First-principles data

Calculations on Li2RuO3 [C2/m] with GGA-PBEsol (remark: doubtful: a label or description may not fit the structure that was computed) yield a ΔE relative to the Immm configuration of -13.57 meV atom⁻¹. Calculations on TiCo5 intermetallic [F-43m] (+2.25% (001) biaxial strain) with EAM (force field) yield a V/N of 12.7 Å^3/atom. Calculations on orthopyroxene MgGeO3 (-1.5% (001) biaxial strain) with GGA-PBEsol (remark: without LO-TO splitting) yield a top zone-centre optical mode of 900 cm-1. Experiment gives unstrained MgGeO3 (Pbca) a highest zone-centre phonon of 903 cm⁻¹ (powder, micro-Raman spectroscopy). With r2SCAN+D3(BJ), we obtain for Sc4W3S [Cmmm] a V/N of 18.8 Å^3/atom. Calculations on SnHfS3Te [P3m1] with r2SCAN+rVV10 yield a DOS within ~0.2 eV of EF of 0.217 states/eV per atom. Calculations on Co3Sb [Pm-3m] with r²SCAN yield a DOS within ~0.2 eV of EF of 0.650 states/eV per atom, an average electron speed at the Fermi level of 1.638 10⁵ m/s, a G_Hill of 132.6 GPa, a polycrystalline Young's modulus (Hill) of 331.4 GPa, a second-order elastic constant C11 of 369.8 GPa and a second-order elastic constant C12 of 146.3 GPa. Calculations on the cesium gold selenide CsAuSe2 [P4/mbm] (at p = 0.5 GPa) with HSE yield an electron effective mass m* of 0.52 m₀. With r²SCAN, we obtain for Nb6MnAl intermetallic [Pm-3] a DOS within ~0.2 eV of EF of 0.619 states/eV per atom, a G_Hill of 75.90 GPa, a polycrystalline Young's modulus (Hill) of 200.4 GPa, a second-order elastic constant C11 of 353.0 GPa, a second-order elastic constant C12 of 102.3 GPa and a second-order elastic constant C44 of 53.59 GPa. With GGA-PBEsol, we obtain for hexagonal Li3Sb [P63/mmc] a lattice constant a of 4.643 Å, a c of 8.258 Å, a ρ of 3.071 g/cm3, a mean nearest-neighbor separation of 2.681 Å, a shortest center-to-vertex distance in the Sb coordination polyhedron of 2.681 Å and a largest Sb–ligand distance in the first coordination shell of 2.997 Å. Experiment gives Li3Sb (P63/mmc) a = 4.701, c = 8.309 Å (α, Na3As type, high-temperature modification) and a density of 2.96 g/cm³ (α, Na3As type, high-temperature modification). With CHGNet 0.3.0 (machine-learned potential), we obtain for the zirconium boride ZrB12 [Fm-3m] (+1.2% (111) biaxial strain) a minimum optical phonon frequency ω_min at the Γ point (imaginary modes negative) of -71.31 cm-1. With HSE, we obtain for Au2HfSSe2 [C2/m] an E_onset (α = 10 μm⁻¹) of 2.116 eV, a reflectivity at 589 nm of 33.51 %, an optical constant n at 589 nm of 3.691, an extinction coefficient k at 589 nm of 0.450, an optical constant n at 193 nm of 2.093 and an extinction coefficient k at 193 nm of 1.673. Calculations on Ti3Ag2Al intermetallic [P4/mmm] with PET-OMat-S (machine-learned potential) (remark: without LO-TO splitting) yield a top zone-centre optical mode of 318 cm-1. Calculations on CsOsF6 [R-3m] (+1% uniaxial strain along [1-100]) with r²SCAN yield a largest single-site spin moment (m_max) of 2.286 Bohr magnetons, an E_strained − E_unstrained of -0.019 meV atom⁻¹ and a uniaxial stress σ (positive in tension) of 0.245 GPa. Calculations on Co5Hg intermetallic [Cmmm] with GGA-PBEsol (remark: without LO-TO splitting) yield a top zone-centre optical mode of 275 cm-1. With GGA-PBEsol, we obtain for CuInSbO4 [Imma] (remark: without LO-TO splitting) a top zone-centre optical mode of 453 cm-1. Calculations on the sodium chromium hydride Na3CrH6 [C2/m] ((001) in-plane biaxial strain of -1.5%, no out-of-plane cell relaxation) with r²SCAN yield an E_onset (α = 10 μm⁻¹) of 4.269 eV, a reflectivity at 589 nm of 9.823 %, an optical constant n at 589 nm of 1.913, an extinction coefficient k at 589 nm of 0.000, an optical constant n at 193 nm of 1.643 and an extinction coefficient k at 193 nm of 0.991. Calculations on WPd3Cu2 intermetallic [P4/mmm] (+2% (001) biaxial strain) with HSE yield a DOS within ~0.2 eV of EF of 0.389 states/eV per atom. With vdW-DF-cx, we obtain for C2H6O6 [P21/c] (remark: doubtful: it relaxed to a cell whose proportions differ from the given one's by over 8%) an electron effective mass m* of 3.99 m₀. With GGA-PBEsol, we obtain for Ca6SnSiNF [F-43m] a bulk elastic modulus of 52 GPa. With GGA-PBEsol, we obtain for the hafnium selenide Hf2Se3 [C2/m] (lattice parameters set to Hf2S3 values) a DOS within ~0.2 eV of EF of 0.384 states/eV per atom, a G_Hill of 65.19 GPa, a polycrystalline Young's modulus (Hill) of 168.3 GPa, a Poisson's ratio (Hill) of 0.291, a polycrystalline longitudinal sound velocity of 4.619 km/s and a polycrystalline transverse sound velocity of 2.509 km/s. With GGA-PBEsol, we obtain for Ti3Al intermetallic [P63/mmc] (-1% (11-20) biaxial strain) a V/N of 15.9 Å^3/atom. In the lab, unstrained Ti3Al (P63/mmc) shows a volume of 16.72 Å³/atom (300 K, diffraction). Calculations on Sr2NiO3F [P4/nmm] with PET-OMat-S (machine-learned potential) yield a bulk elastic modulus of 91 GPa. Calculations on boron subarsenide (B6As) with PET-OMAD-S (machine-learned potential) yield a formation enthalpy of -0.16 eV/atom. With GGA-PBEsol, we obtain for the beryllium mercury zinc sulfide BeHgZn3S5 [Imm2] a V/N of 19.3 Å^3/atom.